* Ra2ScPtO6 in Fm-3m, neutral O self-interstitial (O_i), 40-atom cell: r2SCAN mean density of states in a window of roughly ±0.4 eV centred on E_F 0.456 states/eV per atom
* NiTa2O6 in P42/mnm: HSE06 V/N 11 Å^3/atom [experimental value: volume 11.33 Å³/atom (diffraction)]
* YPdAs in Pnma, (100) surface, 6.9 Å film: HISS+SOC (remark: doubtful: it includes the strain energy of another functional's geometry) specific surface energy 1.5 J m-2
* BaPdCuGa2 in Cmme, Au substituting for Pd, 1 in 6: r2SCAN mean density of states in a window of roughly ±0.4 eV centred on E_F 0.496 states/eV per atom